First-principles data

YMn3GaGe [P-6m2, No. 187] / DFT-r2SCAN / volume per atom 17.7 Å³/atom
LaCu3O6 [R-3, No. 148] / DFT-r2SCAN / volume per atom 11.3 Å³/atom
Fe4CoRh3 [Im-3m, No. 229] / DFT-r2SCAN / volume per atom 13.0 Å³/atom
Cr2ReO6 [P4_2/mnm, No. 136] / r2SCANh / volume per atom 10.2 Å³/atom [lab value: volume 10.22 Å³/atom (diffraction)]
WCuSi [Pbcm, No. 57] / DFT-r2SCAN / volume per atom 13.3 Å³/atom
VCrGaN [Pmma, No. 51] / DFT-r2SCAN / volume per atom 11.8 Å³/atom
Mg2Sc2Te5 [Cm, No. 8] / r2SCAN+rVV10 / volume per atom 29.2 Å³/atom
K2ReCl2F4 [C2/m, No. 12] / DFT-r2SCAN / volume per atom 19.4 Å³/atom
Bi2PN [P1, No. 1] / r2SCAN+rVV10 / volume per atom 24.4 Å³/atom
Sr3Au2O4 [C2/m] / DFT-r2SCAN / volume per atom 17.9 Å³/atom
Al5As4P [I-4m2, No. 119] / r2SCAN+rVV10 / volume per atom 22.2 Å³/atom
AgC2Sb [P-1] / r2SCAN+rVV10 / volume per atom 16.9 Å³/atom
PtAlCrSe4 [C2/m] / r2SCAN+rVV10 / volume per atom 21.6 Å³/atom
Pt2Au2ZrO5 [Pmn2_1, No. 31] / DFT-r2SCAN / volume per atom 13.2 Å³/atom
NbVAs2 [P2_1/m, No. 11] / DFT-r2SCAN / volume per atom 17.2 Å³/atom
CrTiSe2 [P-3m1, No. 164] / DFT-r2SCAN / volume per atom 18.7 Å³/atom